formula  symmetry  case  functional  remark  result  experimental value
rhombohedral CuScO2  -  -  GGA-PBE  -  cell volume per atom 13.1 Å3/atom  volume = 12.75 Å³/atom (diffraction)
Al2GaN3  P3m1  -  GGA-PBEsol  -  theoretical bandgap energy 3.06 eV  Al2GaN3 (alloy, P63mc): band gap = 4.87 eV (film, optical transmittance and reflectance)
Cu3Sn  P63/mmc  -  GGA-PBE  doubtful: it includes the strain energy of another functional's geometry  heat of formation 0.02 eV/atom  Cu3Sn (phase not stated): formation enthalpy = -0.0867 eV/atom
spinel ZnIn2O4  -  -  GGA-PBE  -  a-axis length 9.044 Å; volumetric mass density 6.448 g/cc; ⟨dNN⟩ 2.097 Å  -
Sr2NbTiO6  P4/mmm  +0.8% uniaxial strain along [001]  AM05  -  density of electronic states g(E) within roughly 0.2 eV on either side of the Fermi level 0.199 states/eV per atom  -
Sc3Y2N5  Immm  -  GGA-PBE  doubtful: the gap is so narrow that the bands may be crossed or inverted  theoretical minimum direct band gap 0.576 eV  -
CoCdSi2As2  R3m  -  GGA-PBEsol  -  volumetric mass density 5.996 g/cc; ⟨dNN⟩ 2.448 Å; a-axis length 3.781 Å; c-axis lattice parameter 25.32 Å; ⟨d⟩ from the Cd site to its 8 NNs 2.959 Å  -
VTeF2  P4/mmm  -  LDA+U  not the ground state  magnetic moment per atom 0.45 μ_B/atom  -
Zr6FeTe2  P-62m  +1.5% biaxial strain in the (0001) plane  GGA-PBEsol  -  density of electronic states g(E) within roughly 0.2 eV on either side of the Fermi level 0.757 states/eV per atom  -
Al3GaBi4  P-43m  -  PET-MAD-S 1.6 (machine-learned potential)  -  cell volume per atom 32.3 Å3/atom  -
Ru2CoPtSi8  R3m  -  PET-OMat-S (machine-learned potential)  -  heat of formation -0.38 eV/atom  -
Mn2VSbTe5  -  ultrathin sheet  GGA-PBE  -  magnetic moment per atom 1.26 μ_B/atom  -
Co3NiSi8  Pm-3m  -4.5% biaxial strain in the (110) plane  PW91  -  density of electronic states g(E) within roughly 0.4 eV on either side of the Fermi level 0.273 states/eV per atom  -
Sr2NiWO6  P4/mbm  -  GGA-PBEsol  -  magnetic moment per atom 0.09 μ_B/atom  -
SnSi7C8  R3m  +2% uniaxial strain along [11-20]  GGA-PBE  doubtful: the gap is so narrow that the bands may be inverted  direction-averaged hole mass mh (harmonic mean) 0.615 m_0  -
Nb2MnCoSb2  R3m  -  r²SCAN  -  direction-averaged hole mass mh (harmonic mean) 0.606 m_0  -